{"formula": "Mo3SClF23", "sg": "P1", "xc": "optB86b-vdW", "mean atomic volume [Å³ per atom]": 15.1}
{"formula": "24R-SiC", "expt.": "volume = 10.37 Å³/atom (24-layer polytype, diffraction)", "xc": "DFT-r2SCAN", "mean atomic volume [Å³ per atom]": 10.3}